Calculated properties

Compound; Symmetry; Case; Functional; Remark; Computed VBM–CBM gap [eV]; measured
InGaMgO₄; No. 160; -; r2SCAN+rVV10; -; 2.44; -
LiCdH₂; No. 123; under an applied pressure of 2.5 GPa; PBEsol; -; 0.00; -
ScAl₃N₄; No. 8; (100)-plane biaxial strain: +2%, cell clamped out of plane; r²SCAN; -; 3.79; -
Al₄Se₃S; No. 156; -1% uniaxial strain parallel to [112̄0]; PBE+D3(BJ); -; 1.14; -
Na₂CO₃; No. 12; -; PBEsol; -; 3.75; -
YTaO4; P21/c; -; GW (G0W0@PBE); -; 4.16; YTaO4 (phase not stated): optical gap = 5.2 eV (luminescence excitation spectrum)
SnSi₆C₇; No. 160; (112̄0)-plane biaxial strain: +2%, cell clamped out of plane; r²SCAN; -; 0.92; -
Sn₃S₅Se; No. 156; +2% uniaxial strain parallel to [112̄0]; PBE0@PBE; -; 2.04; -
MgGeN2; P3m1; -1.6% uniaxial strain along [0001]; HSE06; -; 1.21; MgGeN2 (Pna21): band gap = 4.28 eV (film, optical transmittance)
Al₃B₅N₈; No. 8; -1% uniaxial strain parallel to [100]; PBEsol; -; 3.08; -
gamma-InSe; R3m; -; HSE06@PBE; -; 0.85; band gap = 1.25 eV (γ, single crystal, 298 K, PL peak energy, exfoliated multilayer flake about 20 nm thick, photoluminescence)
antifluorite Li₂O; -; (111) in-plane biaxial strain of -0.8%; GW (G0W0@PBE); -; 7.31; unstrained Li2O (Fm-3m): optical gap = 6.6 eV (optical absorption)
CdZnSe2; R3m; +3% biaxial strain in the (0001) plane; HSE06@PBE; -; 1.46; unstrained CdZnSe2 (alloy, F-43m): band gap = 2.1 eV (experimental value quoted from Adachi's 2009 compilation)
Ta₂NbSi₆; No. 21; (100) in-plane biaxial strain of -0.8%; PBE; -; 0.00; -
VMnAs; No. 129; -; r²SCAN; doubtful: it relaxed to a cell whose proportions differ from the given one's by over 8%; 0.00; -
wurtzite AlP; P63mc; -2.4% biaxial strain in the (11-20) plane; PBE0@PBE; -; 2.82; unstrained AlP (cubic, F-43m): band gap = 2.42 eV
SnSi₅C₆; No. 156; +1.5% uniaxial strain parallel to [112̄0]; LDA; -; 0.57; -
Fe₂CoPt; No. 63; -; WC; -; 0.00; -
cubic perovskite PbSnO₃; -; -; GW (G0W0@PBEsol); -; 2.17; PbSnO3 (Fd-3m): band gap = 2.8 eV (powder, UV-vis diffuse reflectance)
NbSi3C2Ge2; P3m1; on the lattice of PbSi3C2Ge2; LDA; -; 0.00; -
Sc2Hf3C4P; R3m; -; PBE; -; 0.00; -
HfSnO₄; No. 123; -; PBE; -; 0.54; -
ε-FeSi; P213; +2% biaxial strain in the (111) plane; PBEsol; doubtful: the gap is so narrow that the bands may be crossed or inverted; 0.10; unstrained FeSi (B20, P213): band gap = 0.06 eV (approximate value)
GaN; -; two-dimensional crystal; HSE06@PBE; -; 3.42; -